Computed values

* TaNb3As2P2 [Cm]: PBEsol mean density of states in a window of roughly ±0.2 eV centred on E_F 0.167 states/eV per atom
* cubic Ag2O [Pn-3m], +3.6% shear strain between [001] and [110]: MACE-MPA-0+D3(BJ) (machine-learned potential) strain energy -0.036 meV/atom, shearing stress -0.014 GPa
* Zr2NbC3 [No. 71]: PET-OMAD-S (machine-learned potential) heat of formation -0.88 eV atom⁻¹
* La2ScInO6 [No. 14], +3.38% shear deformation between [010] and [001]: LDA calculated band-gap energy 3.36 eV
* Ni3Pd [No. 59]: PBE magnetic moment 0.62 Bohr magnetons per atom [experiment: Ni0.75Pd0.25 (alloy, Fm-3m): saturation moment per atom = 0.59 μB]
* LiLaHfTiO6 [No. 216], at 5 gigapascals: HSE06 calculated band-gap energy 3.94 eV
* BaTaO3 [Pm-3m]: PBE lattice parameter along the a axis 4.123 angstrom, mass density 8.675 g cm⁻³, average nearest-neighbor distance ⟨d_NN⟩ 2.233 angstrom
* Sr2TiSnO6 [P4/mmm]: PBEsol cell volume per atom 12.6 Å3/atom